With PBEsol, we obtain for CaPd2Sn (Fm-3m) a net moment of 0.00 μB/atom.

With BEEF-vdW, we obtain for YRuP (Pnma) a density of 7.10 g/cm³ and a states at Fermi level of 0.49 per eV per atom.

Measurements on TiH2 (Fm-3m) find a resistivity of 71 μΩ cm (polycrystal, 298 K, AC impedance at 10 Hz). Calculations on fluorite-type titanium hydride with PBEsol yield a phonon-limited resistivity at 300 K of 67.9 μΩ cm.

With at 0 K, r2SCAN, we obtain for W<sub>3</sub>O<sub>6</sub>(BO<sub>3</sub>)<sub>2</sub> (Cm) a largest clamped Pockels coefficient r of 22.71 pm/V, a largest clamped n³r of 164.3 pm/V and a clamped n³r over the permittivity along the field in the best direction of 15.94 pm/V.

With r2SCAN+D4, we obtain for Ac<sub>2</sub>GeTe<sub>7</sub> (Cmm2) an energy of formation of -0.96 eV/atom.

Calculations on LaPdBi<sub>2</sub> (P4/nmm) with r2SCAN, intrinsic part, bands filled at 300 K yield a spin Hall conductivity in r2SCAN of -192 ħ/e S/cm and a spin Hall conductivity in r2SCAN with the spin along its own flow of 77 ħ/e S/cm.

Calculations on RaAg (Pm-3m) with r2SCAN yield an energy of formation of -0.13 eV/atom.

With r2SCAN, we obtain for BeThB2O6 (P21) a density of 6.90 g/cm³, an energy above competing phases of 50 meV/atom and a cohesive energy of 7.04 eV/atom.

With r2SCAN+rVV10, we obtain for Ca2Cu2Cl (P63/mmc) a spin polarisation of the current, negative for the minority spin of 0.0 %, a root-mean-square Fermi velocity of 6.38 10⁵ m/s, a lowest plasma frequency of any direction of 0.74 eV, a resistivity times mean free path of 18.6 10⁻¹⁶ Ω m², a resistivity times mean free path, along the best axis of 12.6 10⁻¹⁶ Ω m² and a resistivity times mean free path, along the worst axis of 434.3 10⁻¹⁶ Ω m².

With HSE06, we obtain for LiBePdBr<sub>5</sub> (Cm) a calculated least direct gap of 2.13 eV.

Calculations on RbCu<sub>3</sub>Br<sub>2</sub>Cl<sub>2</sub> (C2) with r2SCAN+rVV10 yield a density of 4.12 g/cm³, an energy above competing phases of 58 meV/atom and a cohesive energy of 3.21 eV/atom.

Calculations on CsAuSe<sub>2</sub> (C2/c) with r2SCAN+rVV10 yield a density of 6.12 g/cm³, an energy above competing phases of 79 meV/atom and a cohesive energy of 3.13 eV/atom.

With PBE, we obtain for LiPtCu (P3m1) a density of 10.65 g/cm³, an energy above competing phases of 154 meV/atom, a cohesive energy of 3.81 eV/atom and a states at Fermi level of 0.31 per eV per atom.

Calculations on Na<sub>6</sub>MgCH<sub>4</sub>Cl<sub>8</sub> (F-43m) with GW (G0W0 from r2SCAN) yield a calculated band gap of 8.42 eV.

With r2SCAN, we obtain for La<sub>2</sub>B<sub>3</sub>N<sub>3</sub> (Imm2) a net moment of 0.00 μB/atom.

Calculations on Ca<sub>2</sub>RuH<sub>6</sub> (Fm-3m) with r2SCAN+rVV10 yield an energy of formation of -0.72 eV/atom.